Simulation summary

PBE0 predicts that Zn2Zr3O8 in C2/m (remark: without LO-TO splitting) has a top zone-centre optical mode of 677 cm⁻¹. PBEsol predicts that Y4GeO8 in C2/m has a volume per atom of 13.8 Å³/atom. LDA gives CdZn2Te3 in P31m (remark: doubtful: it includes the strain energy of another functional's geometry) a ΔEf of -0.35 eV/atom. HSE06+D3(BJ) predicts that BiSb3Te6 in Cm has a calculated energy gap of 0.39 eV. In the lab, BiSb3Te6 (alloy, R-3m) shows a band gap of 0.17 eV (FTIR absorption edge).